DFT results

potassium peroxide (Cmce), +0.75% uniaxial strain along [100] by HSE06 -> lattice constant a 6.796 Å, lattice constant b 6.989 Å, lattice constant c 6.491 Å, density 2.374 g/cm³, mean distance to the nearest neighbour 2.090 Å, shortest distance from O to its first shell of neighbours 1.493 Å; vs observed: KO (Cmce): a = 6.736, b = 7.001, c = 6.479 Å (diffraction, on the paper's own axes); unstrained KO (Cmce): density 2.4 g/cm³